Simulation summary

formula, space group, case, functional, result, lab value
CuSnF6, "P-1, #2", -, HSE06 hybrid DFT, volume per atom 14.3 Å³ per atom, volume 13.44 Å³/atom (diffraction)
Y5AgIn4(101) surface, "P4/mmm, #123", 10.5 Å slab, HSE06 hybrid DFT, calculated E_g 0.00 eV, -
HgZn2SSe2, "I-4m2, #119", "neutral Se on the S site (Se(S)), calculated in a cell of 30 atoms", HSE12, calculated maximum bandgap in the neighbourhood of the Fermi energy 1.720 eV; calculated ε(lowest unoccupied) − ε(highest occupied) 1.720 eV, -
BaAg3Sn(100) surface, "I4mm, #107", 5.0 Å slab, HSE06 hybrid DFT, calculated E_g 0.00 eV, -